Formula & Symmetry & Case & Theory & Remark & Theoretical band gap [eV] & expt. \\
\hline
LaNi2Ge2 & I4/mmm & - & r²SCAN+rVV10 & - & 0.0 & band gap 0 eV (a metal, no gap) \\
ZnCdO2 & P4/mmm & (110) surface, 4.6 Å film & DFT-PBE & - & 0.0 & - \\
2H-WTe2 & - & - & hybrid DFT (HSE06) & - & 1.2 & WTe2 (1T' monolayer, Pmn21): band gap 0.06 eV (monolayer, film, ARPES) \\
Al1 Ga1 In1 O6 Sc1 & R3, No. 146 & - & hybrid DFT (HSE06) & - & 4.9 & - \\
ordered Sn0.125Ge0.125Si0.75 & Cm, No. 8 & - & DFT-PBEsol & - & 0.3 & - \\
C40 VSi2 & P6422 & (0001) surface, 4.2 Å film & DFT-PBE & - & 0.0 & bulk VSi2 (P6222): band gap 0 eV (a metal, no gap) \\
Al1 As3 Ga1 In1 & Imm2, No. 44 & - & HSE06@PBE & - & 1.2 & - \\
wurtzite AlN & P63mc & (10-10) surface, 5.4 Å film & PBE0@PBE & - & 4.5 & bulk AlN (2H, P63mc): band gap 6.2 eV (300 K) \\
Ba4HF3Cl4 & I-42m & - & PBE0@PBE & - & 6.2 & - \\
(110)-oriented 3C-SiC surface & - & 13.9 Å film with H-terminated surfaces & GLLB-SC & - & 3.0 & bulk SiC (3C, F-43m): band gap 2.2 eV (bulk) \\
t-BaSnF4 & - & nanosheet, 1-layer & PBE+D3(BJ) & - & 4.2 & - \\
ordered Cd0.2Hg0.4Zn0.4Te & Imm2, No. 44 & - & DFT-PBEsol & doubtful: the gap is so narrow that the bands may be crossed or inverted & 0.1 & - \\
S4 Sn1 Zr1 & Imma, No. 74 & - & optB88-vdW & - & 0.3 & - \\
ordered W0.5Mo0.5O3 & Pmc21, No. 26 & - & HSE06@PBE & - & 3.0 & - \\
(10-11)-oriented Ca1 Mg2 Sb2 surface & P-3m1, No. 164 & 17.7-Å-thick slab & DFT-PBE & - & 1.0 & - \\
(111)-oriented L12 PtAu3 surface & Pm-3m, No. 221 & 7.0-Å-thick slab & DFT-PBEsol & - & 0.0 & - \\
Cs1 I6 Pt1 Rb1 & F-43m, No. 216 & - & HSE06@PBE & - & 1.0 & - \\
Y7InO12 & Pm & - & DFT (LDA) & - & 2.8 & - \\
(11-20)-oriented Ge1 Si2 surface & P-3m1, No. 164 & 3.9 Å film with H-terminated surfaces & DFT (LDA) & - & 2.0 & - \\
(0001)-oriented corundum-type V2O3 surface & - & 9.6-Å-thick slab & WC & - & 0.0 & bulk V2O3 (C2/c): band gap 0.6 eV (at an unstated temperature) \\
Mo1 S1 Se3 Te2 W2 & - & nanosheet & DFT (r2SCAN) & - & 1.5 & - \\
Bi & - & (11-20) slab, thickness of about 12 Å, with substitution of the outermost Bi by Sb & HSEsol & doubtful: the gap is so narrow that the bands may be crossed or inverted & 0.0 & - \\
Ti & - & (10-10) slab, thickness of about 13 Å, with substitution of the outermost Ti by Ta & DFT (r2SCAN) & - & 0.0 & - \\
(010)-oriented Pt1 Ru2 surface & Immm, No. 71 & 9.6-Å-thick slab & DFT (r2SCAN) & - & 0.0 & - \\
(11-20)-oriented LiNbO3-type LiTaO3 surface & - & 7.8-Å-thick slab & DFT-PBEsol & - & 3.1 & bulk LiTaO3 (R3c): band gap 4.7 eV \\
ZrTiO4 & C2/m & - & DFT-PBEsol & - & 2.7 & ZrTiO4 (alloy, Pbcn): band gap 3.65 eV (diffuse reflectance at room temperature) \\
O4 Sn1 Ti1 & P21/c, No. 14 & - & hybrid DFT (HSE06) & - & 3.5 & - \\
As1 Bi1 Br1 Na1 & R3m, No. 160 & nanosheet, 1-layer & HSEsol & - & 0.9 & - \\
Bi1 S1 Sb3 Se4 Te1 & Cm, No. 8 & - & PBE+D3 & - & 0.2 & - \\
(110)-oriented In1 N1 surface & F-43m, No. 216 & 10.6-Å-thick slab & DFT (LDA) & - & 0.5 & bulk In1 N1 (zincblende, F-43m): band gap 0.61 eV (direct) \\
As1 O1 Y1 Zn1 & P4/nmm, No. 129 & - & DFT-PBE & - & 1.2 & band gap 1.9 eV (optical) \\
orthorhombic perovskite ScAlO3 & - & - & hybrid DFT (HSE06) & - & 6.5 & - \\